DFT results

GGA-PBEsol gives MgBePb2As4 (#82) a VRH shear modulus G of 23.09 GPa, a VRH-averaged elastic modulus E of 60.36 GPa, a c11 of 68.84 GPa, a c12 of 43.21 GPa, a c13 of 41.60 GPa and a c33 of 80.15 GPa.
LC-ωPBE+SOC gives Cs4Mg2SnSi (Amm2) a mean atomic volume of 44.1 Å³ per atom.
HSE06+D3 gives NiO2 (P63mc) (-0.75% biaxial strain in the (0001) plane) (remark: doubtful: two programs disagree under rVV10) a lattice parameter c of 9.189 angstrom.
LDA predicts that YBO2S (Cmc21) (remark: doubtful) has a hole effective mass (harmonic mean over directions) of 0.893 m_e.
HSE gives PbS2 (#58) a mean atomic volume of 28.3 Å³ per atom.
DD-r2SCANH predicts that ZnSnO3 (#38) has a theoretical minimum direct band gap of 3.531 eV. Measurements on ZnSnO3 (R-3) find a band gap of 3.7 eV (powder, optical absorption).
PET-OMAD-S (machine-learned potential) gives CaZr2Ir2 (#139) (+3% biaxial strain in (001), no Poisson relaxation) a lowest optical phonon frequency at Γ (imaginary shown as negative) of 96.92 1/cm.
r²SCAN gives Ba3B2Ti3O12 (P-62m) (+0.8% biaxial strain in the (0001) plane) an a of 8.870 angstrom, a lattice parameter c of 3.790 angstrom, a mass density of 4.946 g/cm^3, an average nearest-neighbor distance of 1.812 angstrom, a distance from barium to the closest atom in its first coordination shell of 2.732 angstrom and a longest Ba–neighbour distance in the first coordination sphere of 3.293 angstrom. When unstrained Ba3B2Ti3O12 (P-62m) is measured, a = 8.738, c = 3.942 Å (diffraction).
optB88-vdW gives BaO3 (#41) an electron effective mass of 1.41 m_e.
GGA-PBEsol gives Sc2Se2O6ClF (#6) a formation energy of -2.11 eV per atom.
GGA-PBEsol gives Ba6SSe3Te2 (#12) a mean atomic volume of 36.7 Å³ per atom.
HISS predicts that GaB4P4Sb (Imm2) (remark: doubtful) has a theoretical minimum direct band gap of 0.670 eV.
r²SCAN gives Fr2ScInI6 (#225) (in the Fr2YInI6 lattice) an average nearest-neighbor distance of 3.284 angstrom and an average Sc-site bond length (6 nearest neighbors) of 2.921 angstrom.
GGA-PBEsol gives Sc3Zn2Ga (#164) (-1.6% isotropic strain within the (0001) plane) a mean atomic volume of 17.6 Å³ per atom.
SevenNet-0 (machine-learned potential) gives H4NF (#215) (+3% shear, axes [110] and [001]) a lowest optical phonon frequency at Γ (imaginary shown as negative) of 186.4 1/cm.
r²SCAN predicts that NaCdAsO4 (#82) has a mean atomic volume of 16.4 Å³ per atom. In the lab, NaCdAsO4 (Pnma) shows a volume of 13.66 Å³/atom (293 K, diffraction).
PET-MAD-S 1.6 (machine-learned potential) predicts that NbMo7C4 (P3m1) has an isotropic aggregate V_S of 3.416 km s⁻¹ and an elastic Debye temperature θ_D of 487.6 K.
BEEF-vdW gives stannite-type Cu2ZnGeTe4 a formation energy of -0.19 eV per atom.
MS-B86bl predicts that RuCuAl4 (#156) has a density of states N(E) averaged over approximately E_F ± 0.2 eV of 0.543 states/eV per atom.
r²SCAN predicts that Mn2CoSn (#216) (+2% isotropic strain within the (111) plane) (remark: doubtful: the run may have ended in a false, metastable or unconverged electronic or spin state) has a spin polarization near the Fermi level of 81.97 % and a maximum spin magnetic moment on a single atom of 3.932 Bohr magnetons.
r²SCAN gives ScRu3C (#221) a lowest optical phonon frequency at Γ (imaginary shown as negative) of 138.9 1/cm, an electron-phonon mass enhancement parameter λ of 0.208 and a mean free path of electrons at room temperature of 11.96 nm.
BLYP gives Rb2Li2SSe (#99) a theoretical minimum direct band gap of 2.487 eV.
HSE gives CsTl2I3 (#164) a formation energy of -1.12 eV per atom.
GGA-PBEsol predicts that CsK3AuCl3 (Pm-3m) has a VRH shear modulus G of 7.58 GPa, a VRH-averaged elastic modulus E of 19.55 GPa, a c11 of 36.45 GPa, a c12 of 5.05 GPa, a c44 of 4.43 GPa and a maximum zone-centre vibrational frequency of the computational cell of 156.2 1/cm.